4H-Ag (P63/mmc), +2.4% uniaxial strain along [11-20], other dimensions held by HISS => computed E_gap 0.00 eV; vs measured: unstrained Ag (phase not stated): band gap 0 eV (a metal, no gap)
CdCN2 (R-3m, no. 166), -0.5% isotropic strain within the (0001) plane by HSE => computed E_gap 3.62 eV
Ba2TaSnO6 (P4/mmm), +1.5% uniaxial strain along [110] by HISS => computed E_gap 0.00 eV
Pt4AlGa3Ge4 (P-43m), +2% uniaxial strain along [001], other dimensions held by HSE => computed E_gap 0.00 eV
TaNbSi2C4 (P3m1, no. 156), -2.4% uniaxial strain parallel to [11-20] by HSEsol => computed E_gap 0.00 eV
In4AgSb (C2/m, no. 12) by HSE => computed E_gap 0.00 eV
wurtzite GaN by evGW0@r2SCAN => computed E_gap 3.34 eV; vs measured: band gap 3.39 eV (2H, 300 K)
Mn4Fe2GeSi (P-4m2), at 8 GPa by HSE => computed E_gap 0.00 eV
Hf2SrBa3S8 (C2, no. 5) by r²SCAN => computed E_gap 3.29 eV
Sn6Si3Ge (R3m, no. 160), at a pressure of 6 GPa by PBE0 => computed E_gap 0.97 eV
Li2GeSiS4 (Fmm2, no. 42) by LDA => computed E_gap 1.34 eV
AgNaF6 (R-3m, no. 166), at a pressure of 1.5 GPa by vdW-DF-cx => computed E_gap 0.57 eV
Zn2HgCd3Se6 (Cm, no. 8) by HSE => computed E_gap 1.30 eV
B2 AlRh (Pm-3m, no. 221), +2% uniaxial deformation along [110], cell otherwise fixed by LDA (VWN) => computed E_gap 0.00 eV
Zr3N2O3 (Cmcm, no. 63) by r²SCAN => computed E_gap 3.26 eV
2H-WS2, +3% uniaxial strain parallel to [11-20] by optB88-vdW => computed E_gap 0.90 eV; vs measured: unstrained WS2 (P63/mmc): band gap 1.38 eV
Ru2V (Immm, no. 71), keeping the VNi2 lattice by HISS => computed E_gap 0.00 eV
Pd2HfO6 (P-31m, no. 162) by PBEsol+DMFT => computed E_gap 2.27 eV
Ga3BN2P2 (P-4m2, no. 115) by HSE => computed E_gap 0.99 eV
Bi3Sr6IBr2 (C2/m, no. 12), +1.5% isotropic strain within the (001) plane by r²SCAN => computed E_gap 1.18 eV
GaLuB2O6 (R-3, no. 148) by HSE => computed E_gap 6.86 eV
InGaSb2Te6 (Imm2, no. 44) by HISS => computed E_gap 0.00 eV
Au2BrI (P-42_1m, no. 113) by HSE06+D3(BJ) (remark: doubtful: the k-points may have missed a band edge, or a crossing of bands) => computed E_gap 2.67 eV
Ta2ZrC (P6_3/mmc, no. 194) by HSE12s+SOC => computed E_gap 0.00 eV
Al8P4As3Sb (P3m1, no. 156), -1.5% uniaxial strain parallel to [11-20] by r2SCANh => computed E_gap 0.91 eV
hexagonal SnFe3, -1% uniaxial strain parallel to [1-100] by r²SCAN => computed E_gap 0.00 eV
AgYTe2 (P3m1, no. 156) by CAM-B3LYP => computed E_gap 4.32 eV
IrPtGeSi (Pmc21) by TPSS => computed E_gap 0.00 eV
GaMgNiRu (F-43m, no. 216) by PBEsol+DMFT => computed E_gap 0.00 eV
Cd4Ba2P2SbAs (I4mm, no. 107) by GLLB-SC => computed E_gap 0.56 eV
HfSiC2 (P6_3mc, no. 186) by DD-r2SCANH => computed E_gap 1.82 eV
Mg2Sr3BaSb2As2 (Cm, no. 8) by vdW-DF => computed E_gap 0.79 eV